Within DFT-PBEsol, hexagonal molybdenum mononitride (MoN) (P63/mmc) is found to have an electronic density of states near the Fermi level (within about 0.2 eV) of 0.382 states/eV per atom and a total energy with respect to the P63mc structure of 10.58 meV atom⁻¹.
Measurements on ZrO2 (phase not stated) find a density of 6.1 g/cm³ (ceramic, hot isostatically pressed). rutile-type zirconia was studied in DFT-PBE, where its ρ_calc equals 5.212 g/cm³, its average nearest-neighbor distance equals 2.117 Å, its unit cell dimension a equals 4.903 Å, its lattice constant c equals 3.266 Å and its smallest separation between any zirconium atom and another atom equals 2.117 Å.
Within DFT-PBEsol, trigonal Cu2ZnSiO4 (P-3m1) (remark: doubtful: it includes the strain energy of another functional's geometry) is found to have an enthalpy of formation of -1.06 eV per atom.
In experiments on TiO2 (tetragonal), the density is 4.26 g/cm³ (colourless tetragonal form). fluorite titanium dioxide (Fm-3m) was studied in DFT-PBE, where its ρ_calc equals 4.724 g/cm³, its average nearest-neighbor distance equals 2.089 Å, its unit cell dimension a equals 4.824 Å and its mean distance between the titanium site and the 8 closest atoms equals 2.089 Å.
hexagonal AlBN2 (P-6m2) was studied in optB88-vdW, where its calculated smallest direct gap equals 2.964 eV.
Within DFT (LDA), a two-dimensional crystal of InGaSSe (in-plane εxx = εyy = +3%) (remark: without LO-TO splitting) is found to have a highest optical phonon frequency at Γ of 300 cm⁻¹.
Experiment gives unstrained MoWS4 (alloy, P63/mmc) a smallest direct gap of 1.92 eV (80 K, reflectance). Within DFT-r2SCAN, hexagonal MoWS4 (P-6m2) (-2% (0001) biaxial strain) is found to have a calculated smallest direct gap of 1.898 eV.
tetragonal BaCaTi2O6 (P4/mmm) (uniaxial strain ε = -0.5% along [110]) was studied in PET-OMAD-S (machine-learned potential), where its E_strain equals 0.250 meV atom⁻¹ and its σ_uniaxial (tensile > 0) equals -1.369 GPa.
Within vdW-DF-cx, rhombohedral Cd2I3Cl (R-3m) (biaxially strained by +1.6% in the (0001) plane, cell otherwise fixed) is found to have an electron effective mass of 0.45 m0.
Within PBE+U, CaCr2SiO6 (C2) is found to have a V/N of 11.9 Å3/atom.
Within DFT-PBEsol, orthorhombic PbFe2O4 (Ama2) (remark: not the ground state) is found to have a ρ_calc of 5.891 g/cm³, an average nearest-neighbor distance of 1.938 Å, a unit cell dimension a of 8.582 Å, a unit-cell parameter b of 9.383 Å, a lattice constant c of 5.362 Å and a mean distance between the iron site and the 4 closest atoms of 1.884 Å.
rhombohedral La2NiZnO6 (R-3) (uniaxial strain ε = -1.5% along [0001]) was studied in rSCAN, where its calculated smallest direct gap equals 1.464 eV.
monoclinic Al7Ga2P3As6 (Cm) was studied in DFT-PBEsol, where its V/N equals 22.0 Å3/atom.
rhombohedral HfAlCSi (R3m) was studied in PET-OMat-S (machine-learned potential), where its V/N equals 14.5 Å3/atom.
As measured, CuCrO2 (R-3m) has an ordered moment of 2.8 μB (for Cr, give or take 0.2, the largest moment of an elliptical helix, at 5 K, by neutron diffraction, on a single crystal). monoclinic cuprous chromite (CuCrO2) (C2/m) (lattice parameters set to PdCrO2 values) was studied in DFT-PBE, where its largest on-site spin moment equals 2.607 μ_B.
Experiment gives InTe (P63/mmc) a band gap of 1.8 eV (film, 2 layers, scanning tunnelling spectroscopy). InTe (P63/mmc) (-3.6% biaxial strain in the (0001) plane, other dimensions held) was studied in DFT (LDA), where its calculated smallest direct gap equals 0.704 eV.